Calculated properties

rhombohedral barium titanate, +1.6% isotropic strain within the (0001) plane
functional: r2SCAN meta-GGA
unit-cell parameter a: 5.771 Å
cell parameter along the c axis: 6.967 Å
ρ: 5.781 g/cm³
mean NN distance: 2.049 Å
d_min(Ba–first shell): 2.781 Å
maximum first-shell bond length around barium: 2.940 Å
experiment: unstrained BaTiO3 (R3m): a = 5.654, c = 6.954 Å (diffraction); unstrained BaTiO3 (phase not stated): density = 6.017 g/cm³ (annealed commercial powder, X-ray diffraction)

cubic zinc oxide (ZnO) in F-43m, uniaxial strain ∥ [001]: +2.4%, transverse dimensions constant
functional: Tersoff (force field)
strain energy per atom: 4.248 meV per atom
stress along the uniaxial loading direction (positive for tension): 4.844 GPa

cubic Nb2MoAu in Fm-3m
functional: MACE-MPA-0 (machine-learned potential)
atomic volume: 17.4 Å3/atom

double perovskite Ba2ScTaO6 in Fm-3m
functional: SevenNet-0 (machine-learned potential)
atomic volume: 14.4 Å3/atom

rhombohedral MnCo4Ga3 in R-3m
functional: HSE03
remark: doubtful
atomic volume: 13.4 Å3/atom

ScInAlN3 in P3m1, -2.25% uniaxial strain along [1-100]
functional: GGA-PBEsol
atomic volume: 10.6 Å3/atom

monoclinic Y3LuB4 in Cm, -1.6% isotropic strain within the (001) plane
functional: MS-B86bl
atomic volume: 17.7 Å3/atom

trigonal Nb2W3Mo4 in P-3m1, -0.5% isotropic strain within the (0001) plane
functional: HISS
calculated bandgap energy: 0.00 eV

Cu2HgSnSe2Te2 in Fmm2
functional: rSCAN
density of states within about 0.2 eV of the Fermi energy: 0.082 states/eV per atom

trigonal HfTiVN3 in P3m1, +1.6% isotropic strain within the (0001) plane
functional: r²SCAN+SOC
density of states within about 0.2 eV of the Fermi energy: 0.508 states/eV per atom
strain energy per atom: 6.756 meV per atom
half-trace of the in-plane stress tensor (compression negative): 6.751 GPa

CsNaCdTe2 in I-4m2
functional: r²SCAN+D3(BJ)
direction-averaged hole mass mh (harmonic mean): 0.487 mₑ

tetragonal SrSiN2 in I-42d
functional: HSE06 hybrid DFT
calculated bandgap energy: 4.65 eV
experiment: SrSiN2 (P21/c): optical gap = 4.2 eV (roughly, at an unstated temperature)